Computed values

Within DFT-r2SCAN, the RuNiGeSi (001) surface in P2₁ (9.3 Å film) is found to have a calculated band gap of 0.0 eV.
Within HSE12s, the La₄YGa₅ (101) surface in P4/mmm (10.8 Å film) is found to have a calculated band gap of 0.0 eV.
Within DFT-r2SCAN, IrGaAl4 in I41/amd is found to have a calculated band gap of 0.0 eV.
An isolated sheet of CoTeBr in Pmmn (1 layer) was studied in MVS, where its calculated band gap equals 0.0 eV.
the Ga₆P₅Sb (010) surface in Cm (17.6 Å film) was studied in HISS, where its calculated band gap equals 1.2 eV.
A (110) surface slab of iron disilicide (FeSi₂) (about 8 Å thick) was studied in WC, where its calculated band gap equals 0.0 eV.
Within PBEsol+D3(BJ), the ordered GaP₀.₅Sb₀.₅ (010) surface in Cm (4.1 Å film) is found to have a calculated band gap of 1.5 eV.
ordered Ba₀.₅Ca₁.₅LaNbO₆ in Pm was studied in revM11, where its calculated band gap equals 10.6 eV.
ZrTi₂MoGe₈ in C222 was studied in AM05, where its calculated band gap equals 0.0 eV.
In experiments on YTaO4 (phase not stated), the optical gap is 5.0 eV (luminescence excitation spectrum). yttrium tantalate (YTaO₄) in I4₁md was studied in DFT-HSE06, where its calculated band gap equals 4.9 eV.
Within HSE06+D3, GaSeF in Pnnm is found to have a calculated band gap of 3.8 eV.
Within HSEsol, the Ta₂MoN₃ (10-11) surface in P-62m (9.7 Å film) is found to have a calculated band gap of 0.0 eV.
HfRhCuZn in F-43m was studied in SOGGA, where its calculated band gap equals 0.0 eV.
Within HSE12s, RuAl₈ in I4/mmm is found to have a calculated band gap of 0.0 eV.
Ag₃AuS₂ in Ibam was studied in DFT-HSE06, where its calculated band gap equals 1.7 eV.
Within HISS, the SnPtGe (110) surface in F-43m (4.4 Å film) is found to have a calculated band gap of 0.0 eV.
When TeO2 (amorphous) is measured, the optical gap is 3.79 eV (UV optical absorption). Within DFT-HSE06, tellurium dioxide (TeO₂) in Fdd2 is found to have a calculated band gap of 4.5 eV.
An isolated sheet of niobium tetrafluoride (NbF₄) in I4/mmm (3 layers) was studied in r²SCAN+rVV10, where its calculated band gap equals 0.0 eV.
Within DFT-HSE06, the KMoPO₅Cl (100) surface in P4/nmm (6.4 Å film) is found to have a calculated band gap of 3.0 eV.
ordered Cs₀.₂Rb₀.₈I in Immm was studied in DFT-HSE06, where its calculated band gap equals 4.8 eV.
Mo₂WAl in P4/mmm was studied in LAK, where its calculated band gap equals 0.0 eV.
Within DFT-r2SCAN, Zn2Cd4S5Se in P1 is found to have a calculated band gap of 1.7 eV.
The (110) surface of K3NbO2S2 in Fmm2 (6.9 Å film) was studied in HISS, where its calculated band gap equals 4.4 eV.
Experimentally, Lu2Si2O7 (C2/m) has an optical gap of 7.15 eV (10 K, exciton peak in synchrotron VUV luminescence excitation). lutetium pyrosilicate (Lu₂Si₂O₇) in P2₁/c was studied in HISS, where its calculated band gap equals 7.6 eV.